Computed values

We ran DFT (LDA) on NaNCO(112̄0) in #160 (5.2 Å film) and found that its mean distance to the nearest neighbour is 1.458 Å, its distance between the film's outermost nuclei is 3.522 Å and its shortest distance between two atoms is 1.183 Å.
When the point defect Vac_Ge× (site 2 of 2) in Ge₃Si₃N₈ in #5 (28-atom cell, from the pure elements) is calculated with PET-OMat-S (machine-learned potential), the defect formation energy is 8.0 eV.
We ran rigid-ion Morse (force field) on ZnSiO3 in C2/m (remark: doubtful: it relaxed to a cell whose proportions differ from the given one's by over 8%) and found that its lowest optical phonon at the zone centre (negative if imaginary) is 101.8 cm⁻¹.
When PtSnS₂Se₂ in #156 is calculated with PBE+D3(BJ), the calculated widest gap near the Fermi level is 0.214 eV and the calculated gap between filled and empty levels is 0.214 eV.
When nickel disilicide(111) in #225 (15.7 Å film) is calculated with SevenNet-0 (machine-learned potential), the surface energy is 0.8 J/m2.
We ran DFT-PBEsol on CdPbSTe(112̄0) in #160 (6.4 Å film) and found that its ionization energy is 5.1 eV.
In experiments on GeSe (Pnma), the electron affinity is 4.27 eV (ionisation energy less the band gap). We ran r2SCAN+rVV10 on a 2D slab of orthorhombic germanium selenide (2 layers) and found that its electron affinity is 3.5 eV.
When GaPO4 (P3121) is measured, the volume is 12.74 Å³/atom (293 K, diffraction). When gallium phosphate in #82 is calculated with DFT-PBEsol, the volume is 15 Å³/atom.
We ran RPBE on Zn₅S₃Se₂ in #160 (remark: doubtful: it includes the strain energy of another functional's geometry) and found that its energy of formation is -0.7 eV/atom.
When C11b AlCr₂(110) in #139 (8.3 Å film) is calculated with DFT-PBEsol, the work function is 5.0 eV.
When the (110) surface of FeCo2Pt3 in P4/mmm (7.5 Å film) is calculated with MACE-MPA-0 (machine-learned potential), the surface energy is 2.0 J/m2.
Measurements on bulk PbBr2 (Pnma) find an optical gap of 3.97 eV (8 K, polarized reflectance). When a 2D slab of lead bromide in #156 (4 layers) is calculated with HSE06@PBE, the calculated band gap is 3.3 eV.